chalcopyrite ZnSnP$_2$ ((100) plane strained biaxially by +1.6%) was studied in PBEsol, where its lattice constant c equals 11.46 Å, its density equals 4.512 g/cm³, its mean distance to the nearest neighbour equals 2.414 Å, its shortest distance from Sn to its first shell of neighbours equals 2.529 Å, its longest distance from Sn to its first shell of neighbours equals 2.530 Å and its strain normal to the (100) plane equals -1.647 %. In the lab, unstrained ZnSnP2 (I-42d) shows a = 5.65, c = 11.3 Å. In the lab, unstrained ZnSnP2 (chalcopyrite, I-42d) shows a density of 4.52 g/cm³ (298 K, X-ray).

YSc$_2$N$_3$ (space group P4/mmm, #123) ((100) plane strained biaxially by -1.5%) was studied in PBEsol, where its lattice constant c equals 13.58 Å, its density equals 5.099 g/cm³, its mean distance to the nearest neighbour equals 2.228 Å, its shortest distance from Sc to its first shell of neighbours equals 2.150 Å, its longest distance from Sc to its first shell of neighbours equals 2.327 Å and its strain normal to the (100) plane equals 0.784 %.

Pt$_6$AgZn (space group P4/mmm, #123) ([100] axis strained uniaxially by -0.5%) was studied in PBEsol, where its lattice constant c equals 7.820 Å, its density equals 18.73 g/cm³, its mean distance to the nearest neighbour equals 2.729 Å, its shortest distance from Pt to its first shell of neighbours equals 2.716 Å, its longest distance from Pt to its first shell of neighbours equals 2.809 Å and its mean transverse strain equals 0.208 %.

TiNbCo$_4$ (space group R$\bar{3}$m, #166) was studied in r2SCAN, where its lattice constant c equals 22.95 Å, its density equals 8.593 g/cm³ and its mean distance to the nearest neighbour equals 2.443 Å.

rhombohedral Ba$_2$BiSbO$_6$ ((10$\bar{1}$0) plane strained biaxially by -1.6%) was studied in PBEsol, where its lattice constant c equals 14.39 Å, its density equals 7.614 g/cm³, its mean distance to the nearest neighbour equals 2.169 Å, its shortest distance from Bi to its first shell of neighbours equals 2.297 Å, its longest distance from Bi to its first shell of neighbours equals 2.315 Å and its strain normal to the (10-10) plane equals 1.587 %. In the lab, unstrained Ba2BiSbO6 (R-3) shows a = 6.059, c = 14.781 Å (diffraction).

Within PBE, alpha-Ti$_3$AlC$_2$ ([11$\bar{2}$0] axis strained uniaxially by +3%) is found to have a lattice constant c of 18.56 Å, a density of 4.139 g/cm³, a mean distance to the nearest neighbour of 2.229 Å, a shortest distance from C to its first shell of neighbours of 2.069 Å, a longest distance from C to its first shell of neighbours of 2.228 Å and a mean transverse strain of -0.537 %. In the lab, unstrained Ti3AlC2 (P63/mmc) shows a = 3.079, c = 18.589 Å (polycrystal, Rietveld refinement). In the lab, unstrained Ti3AlC2 (hexagonal MAX phase, P63/mmc) shows a density of 4.25 g/cm³ (theoretical density).

SnCdO2 (space group P4mm) was studied in PBE+D3(BJ) (remark: doubtful), where its lattice constant c equals 4.276 Å.

Within PBE+D3(BJ), Al$_2$TeSe (space group R3m, #160) (remark: doubtful) is found to have a lattice constant c of 24.92 Å.

Within PBE, SnO$_2$ (space group P3$_1$21, #152) ((10$\bar{1}$0) plane strained biaxially by +0.5%) is found to have a lattice constant c of 6.416 Å, a density of 4.498 g/cm³, a mean distance to the nearest neighbour of 1.968 Å, a shortest distance from O to its first shell of neighbours of 1.968 Å, a longest distance from O to its first shell of neighbours of 1.976 Å and a strain normal to the (10-10) plane of -0.465 %. Experimentally, unstrained SnO2 (P42/mnm) has a density of 6.99 g/cm³.

Dion–Jacobson layered perovskite CsLaNb$_2$O$_7$ ([100] axis strained uniaxially by -1%) was studied in PBE, where its lattice constant c equals 11.56 Å, its density equals 5.368 g/cm³, its mean distance to the nearest neighbour equals 2.125 Å, its shortest distance from O to its first shell of neighbours equals 1.786 Å, its longest distance from O to its first shell of neighbours equals 2.293 Å and its mean transverse strain equals 0.240 %. Experiment gives unstrained CsLaNb2O7 (P4/mmm) a = 3.908, c = 11.16 Å (296 K, diffraction).

Hf$_5$Al$_2$C$_3$ (space group R$\bar{3}$m, #166) ([11$\bar{2}$0] axis strained uniaxially by -3.6%) was studied in PBE, where its lattice constant c equals 51.49 Å, its density equals 10.49 g/cm³, its mean distance to the nearest neighbour equals 2.387 Å, its shortest distance from Hf to its first shell of neighbours equals 2.205 Å, its longest distance from Hf to its first shell of neighbours equals 2.361 Å and its mean transverse strain equals 0.706 %.

Within PBEsol, SrHfSb$_2$Te$_2$ (space group P4mm, #99) ((100) plane strained biaxially by -0.75%) is found to have a lattice constant c of 9.208 Å, a density of 7.716 g/cm³, a mean distance to the nearest neighbour of 3.039 Å, a shortest distance from Sr to its first shell of neighbours of 3.246 Å, a longest distance from Sr to its first shell of neighbours of 3.492 Å and a strain normal to the (100) plane of 0.892 %.